DFT results

HSE06 gives BePb3STe3 (No. 160) a calculated band gap of 1.07 eV. WC gives Li2BaSiS4 (No. 121) (on the lattice of Li2RaSiS4) a calculated band gap of 2.64 eV. In experiments on MgWO4 (P2/c), the optical gap is 4.17 eV (at an unstated temperature, by ultraviolet–visible spectroscopy, on a sample made by solid-state reaction). PBEsol predicts that wolframite-type MgWO4 (P2/c) (-2% biaxial strain in the (001) plane) has a calculated band gap of 3.38 eV. HSE06 gives K2TlGaSe6 (Cm) a calculated band gap of 0.68 eV. LDA predicts that PbTe2 (No. 140) has a calculated band gap of 0.00 eV. r²SCAN gives ZrAuIn (F-43m) (-2.25% biaxial strain in the (111) plane) a calculated band gap of 0.51 eV. HSE06+D3(BJ) predicts that NiPt2Se6 (No. 148) has a calculated band gap of 0.00 eV. r²SCAN+D3(BJ)-ATM gives BaSrHf2O6 (No. 146) a calculated band gap of 5.13 eV. HSE06 gives YScIn2N4 (P2/m) (+2.4% biaxial strain in the (001) plane) a calculated band gap of 2.47 eV. HSE12 predicts that Pb2CdS2Se (No. 1) has a calculated band gap of 1.60 eV. PBEsol predicts that ZrCuGaSn (P-1) has a calculated band gap of 0.00 eV. HISS predicts that Mo2SSe2Te (No. 6) has a calculated band gap of 1.40 eV. HSE03 predicts that CaAuC2 (No. 38) has a calculated band gap of 0.00 eV. evGW@r²SCAN predicts that Na2PtSe2 (No. 36) (-1.2% uniaxial strain along [010]) has a calculated band gap of 2.29 eV. r²SCAN+D3(BJ) gives SrCdCu4O6 (No. 25) (+3.6% biaxial strain in the (001) plane, other dimensions held) a calculated band gap of 0.00 eV. HISS+SOC predicts that ordered PbSe0.6Te0.4 (No. 12) has a calculated band gap of 0.28 eV.